How well do first-principles methods describe K2TeS3 (P21/c)?

Volume: calculated: r2SCAN+rVV10 30.83 Å³/atom; r2SCAN 32.23 Å³/atom | lab: 31.75 Å³/atom (293 K, diffraction)
Highest zone-center phonon (calculated without LO-TO splitting): calculated: r2SCAN+rVV10 370 cm⁻¹ | lab: 371 cm⁻¹ (far-infrared spectroscopy)